crystal	symmetry	theory	remark	formation energy [eV per atom]	lab value
Si3Yb5	P6_3/mcm, No. 193	MS-PBEl	doubtful: it includes the strain energy of another functional's geometry	-0.3	formation enthalpy = -386.4 kJ/mol (298 K, Knudsen effusion mass spectrometry and weight loss)
Ag5AuSn2	Amm2	GGA-PBEsol	-	0.0	-